Computed values

With DFT (PBE), we obtain for a (100)-oriented surface of Na5Cl3I2 in C2/m (12.3-Å-thick slab) an electron affinity χ of 2.96 eV.
With DFT (PBEsol), we obtain for a neutral silicon-site vacancy (VSi) (site 2 of 3) in SnSi3C4 in P3m1 ((0001) biaxial strain ε = -1.5% (indexed on the ordered crystal's axes), 32 atoms per cell) a mean radial displacement of the defect's first coordination shell (positive outward) of 0.186 Å and a max. displacement of host atoms of 0.318 Å.
With PET-OMat-S (machine-learned potential), we obtain for substitutional magnesium on the zinc site (MgZn) in CuZn in R-3m (substituted fraction x = 1/16) a ΔE_sub of 0.07 eV.
Calculations on Cd2SSe in R-3m with optB88-vdW yield a DOS within ~0.4 eV of EF of 0.132 states/eV per atom.
Calculations on Al2B2PN3 in Pm with DFT (PBEsol) yield a mean separation ⟨d⟩ between nitrogen and its 2 closest neighbors of 1.649 Å and a mean separation ⟨d⟩ between phosphorus and its 2 closest neighbors of 1.938 Å.
With SevenNet-0 (machine-learned potential), we obtain for a (010)-oriented surface of TiTaW2 in Cmm2 (4.5-Å-thick slab) a specific surface energy of 2.47 J/m^2.
With DFT (PBE), we obtain for substitutional gallium on the silicon site (GaSi) in CaAl2Si2 in P-3m1 (Ga doping level: 8.33%) a DOS within ~0.4 eV of EF of 0.169 states/eV per atom.
Calculations on substitutional nitrogen on the oxygen site (NO) (7-fold site) in Cs2RbTaO8 in I-42m (substituted fraction x = 1/16) with DFT (PBE) (remark: doubtful) yield a calculated largest gap near EF of 1.664 eV.
With DFT (PBEsol), we obtain for fcc Ag a V/N of 16.7 Å³/atom. In experiments on it, the volume is 16.87 Å³/atom (diffraction).
With PET-OMat-S (machine-learned potential), we obtain for a (001)-oriented surface of B20 FeSi (20.0-Å-thick slab) a specific surface energy of 2.22 J/m^2.
Calculations on a (10-10)-oriented surface of Cd3Se2Te in P6_3mc (11.4-Å-thick slab) with DFT (PBEsol) yield an E_vac − E_VBM of 5.30 eV.
Calculations on a (001)-oriented surface of CrB-type MoB (9.2-Å-thick slab) with DFT (PBE) yield a vacuum work function of 4.33 eV.